Simulation summary

r2SCAN meta-GGA run on hexagonal cerium vanadium germanide CeVGe3 (P63/mmc) finished: volume per atom = 19 Å³/atom
PBEsol+DMFT at 600 K run on inverse trirutile WV2O6, double counting: following, kelvin: 600 finished: magnetic-ion contribution to the states at the poorer edge of that gap = 61 %
HSE06 hybrid DFT run on monoclinic Ir3TeBr7 (Cm) finished: calculated bandgap energy = 2.2 eV
r2SCAN meta-GGA run on triclinic radium praseodymium tungsten oxide Ra9Pr4W11O48 (P1) finished: K0 = 68 GPa
r2SCAN meta-GGA run on hexagonal Hf9Re4Be intermetallic (P63/mmc) finished: energy released on F2 uptake = 10.09 eV per molecule, F2 uptake by weight in the first reaction step = 20.9 %
DFT (PBE) run on Sr8Fe3N8 (C2/m) finished: volume per atom = 19 Å³/atom [experiment: volume = 18.96 Å³/atom (295 K, diffraction)]
r2SCAN meta-GGA run on monoclinic sodium bismuth tin oxide Na3BiSnO5 (C2/m) finished: high-frequency dielectric constant ε∞ (r2SCAN) = 3.81
r2SCAN meta-GGA run on orthorhombic silver manganese gallium telluride Ag2MnGaTe4 (P2221) finished: mass per unit volume = 5.74 g/cm³, decomposition energy (negative if stable) = 34 meV/atom, crystal binding energy relative to isolated atoms = 2.91 eV/atom, N(EF) = 0.31 per eV per atom
r2SCAN with spin-orbit coupling, self-consistent run on rhombohedral calcium silver osmium oxide Ca3AgOsO6 (R-3c) finished: self-consistent r2SCAN magnetocrystalline anisotropy constant K = 12.56 MJ/m³, magnetocrystalline anisotropy energy per magnetic site in r2SCAN with self-consistent spin-orbit coupling = 11.096 meV
r2SCAN meta-GGA run on rhombohedral Mn6Be7 intermetallic (R-3m) finished: volume per atom = 10 Å³/atom
r2SCAN meta-GGA run on tetragonal TiZr2GeO8 (I-42m) finished: mass per unit volume = 5.73 g/cm³, decomposition energy (negative if stable) = 92 meV/atom, crystal binding energy relative to isolated atoms = 6.63 eV/atom
r2SCAN meta-GGA run on hexagonal calcium copper zinc phosphide Ca4Cu3Zn2P5 (P63/mmc) finished: high-frequency dielectric constant ε∞ (r2SCAN) = 10.81